Computed values

lithium indium oxide (LiInO2) in R-3m, #166 by HSE => calculated minimum direct band gap 4.15 eV, calculated energy gap including spin-orbit interaction 4.01 eV; vs experimental value: LiInO2 (tetragonal, I41/amd): band gap = 4.0 eV (powder, UV-vis diffuse reflectance)
Fe7Ga6 in R-3m, #166 by r²SCAN => atomic volume 13 A^3/atom
ScPt2Sn in Fm-3m, #225, (211) slab by r²SCAN => work function Φ 4.0 eV
PbMg16Ti7O32 in C2, #5 by r2SCANh => calculated band gap E_g 4.6 eV
CaMg8Hg7Zn16S32 in P-42m, #111, (101) slab by r²SCAN => surface formation energy 0.5 J m-2
K2CuVSe4 in Fddd, #70 by HSE => calculated minimum direct band gap 2.10 eV
LaPtSn2 in Immm, #71, (105) slab by r²SCAN => r2SCAN energy change on adsorption of H2 without dissociation -0.17 eV
GaGeSe in R-3m, #166 by HSEsol => calculated band gap E_g 1.1 eV